First-principles data

Calculations on Ge₄S₂SeTe (Cm, monoclinic) with DFT-PBEsol (remark: without LO-TO splitting) yield a highest-frequency Γ mode without LO–TO splitting of 256 cm-1. Calculations on Cd4HgTe5 (Imm2) with DFT-PBEsol (remark: without LO-TO splitting) yield a highest-frequency Γ mode without LO–TO splitting of 154 cm-1. With DFT-PBEsol, we obtain for KCl₂ (C2/m, monoclinic) (remark: without LO-TO splitting) a highest-frequency Γ mode without LO–TO splitting of 375 cm-1. Calculations on Mg2SnPbPAs3 (P1) with HISS (remark: without LO-TO splitting) yield a highest-frequency Γ mode without LO–TO splitting of 348 cm-1. With DFT-PBEsol, we obtain for HfAuCu₄ (F-43m, cubic) (+1% (001) biaxial strain) (remark: without LO-TO splitting) a highest-frequency Γ mode without LO–TO splitting of 339 cm-1. Calculations on TeSnO4 (P213) with DFT-PBEsol (remark: without LO-TO splitting) yield a highest-frequency Γ mode without LO–TO splitting of 748 cm-1. Calculations on YVO₄ (P4/nbm, tetragonal) with PET-OMAD-S (machine-learned potential) (remark: without LO-TO splitting) yield a highest-frequency Γ mode without LO–TO splitting of 789 cm-1. Experimentally, YVO4 (I41/amd) has a highest zone-centre phonon of 891 cm⁻¹ (powder, FT-Raman). Calculations on CsCdP (P-6m2, hexagonal) with PET-OMat-S (machine-learned potential) (remark: without LO-TO splitting) yield a highest-frequency Γ mode without LO–TO splitting of 247 cm-1. With DFT-PBEsol, we obtain for NiCu2Sn2 (P-6m2) (+3.6% shear strain between [1-100] and [0001]) (remark: without LO-TO splitting) a highest-frequency Γ mode without LO–TO splitting of 249 cm-1. With hybrid DFT (HSE06), we obtain for SnZn₃SSe₃ (P3m1, trigonal) (remark: without LO-TO splitting) a highest-frequency Γ mode without LO–TO splitting of 271 cm-1. Calculations on V₅Mo₂ (I4/mmm, tetragonal) with DFT (r2SCAN) (remark: without LO-TO splitting) yield a highest-frequency Γ mode without LO–TO splitting of 290 cm-1. With DFT-PBEsol, we obtain for KRb₂VO₄ (I-42m, tetragonal) (under 2.5 GPa) (remark: without LO-TO splitting) a highest-frequency Γ mode without LO–TO splitting of 825 cm-1. Calculations on SiC (C2/m) (-3.6% uniaxial strain along [100]) with DFT (r2SCAN) (remark: without LO-TO splitting) yield a highest-frequency Γ mode without LO–TO splitting of 1000 cm-1. In the lab, unstrained SiC (3C (zinc blende), F-43m) shows a highest zone-centre phonon of 797.5 cm⁻¹ (292 K, FTIR reflectance). With DFT-PBEsol, we obtain for A-type Y₂O₃ (remark: without LO-TO splitting) a highest-frequency Γ mode without LO–TO splitting of 503 cm-1. Measurements on Y2O3 (Ia-3) find a highest zone-centre phonon of 592 cm⁻¹ (powder, Raman). With DFT (LDA), we obtain for Ba₂ZnO₃ (Immm, orthorhombic) (remark: without LO-TO splitting) a highest-frequency Γ mode without LO–TO splitting of 466 cm-1. With PET-OMAD-S+D3(BJ) (machine-learned potential), we obtain for HfZr₂S₂Se₄ (P3m1, trigonal) (+1.5% equibiaxial strain in (0001), other strain components zero) (remark: without LO-TO splitting) a highest-frequency Γ mode without LO–TO splitting of 317 cm-1. Calculations on h-BN ([11-20], [1-100] shear strain component = +3%) with r2SCAN+rVV10 (remark: without LO-TO splitting) yield a highest-frequency Γ mode without LO–TO splitting of 1390 cm-1. Measurements on unstrained BN (hexagonal, P63/mmc) find a highest zone-centre phonon of 1370 cm⁻¹ (Lorentz oscillator parameters from literature infrared data). Calculations on Sn₃Si₆C (Imm2, orthorhombic) (under 1 GPa) with DFT-PBEsol (remark: without LO-TO splitting) yield a highest-frequency Γ mode without LO–TO splitting of 494 cm-1. Calculations on ScRhAu₂ (P4/mmm, tetragonal) with DFT-PBEsol (remark: without LO-TO splitting) yield a highest-frequency Γ mode without LO–TO splitting of 230 cm-1. With DFT-PBEsol, we obtain for Ga4SiGe3O14 (R-3m) (remark: without LO-TO splitting) a highest-frequency Γ mode without LO–TO splitting of 955 cm-1. Calculations on Hf₄N (Pm-3m, cubic) with DFT (r2SCAN) (remark: without LO-TO splitting) yield a highest-frequency Γ mode without LO–TO splitting of 480 cm-1. With hybrid DFT (HSE06), we obtain for Ta₅Pd (Cmmm, orthorhombic) (remark: without LO-TO splitting) a highest-frequency Γ mode without LO–TO splitting of 182 cm-1. With DFT (r2SCAN), we obtain for Na2GeMoN4 (I-4) (+0.8% uniaxial strain along [001]) (remark: without LO-TO splitting) a highest-frequency Γ mode without LO–TO splitting of 974 cm-1. Calculations on NaCl2F (P4/mmm) with PET-MAD-S 1.6+D3(BJ) (machine-learned potential) (remark: without LO-TO splitting) yield a highest-frequency Γ mode without LO–TO splitting of 498 cm-1.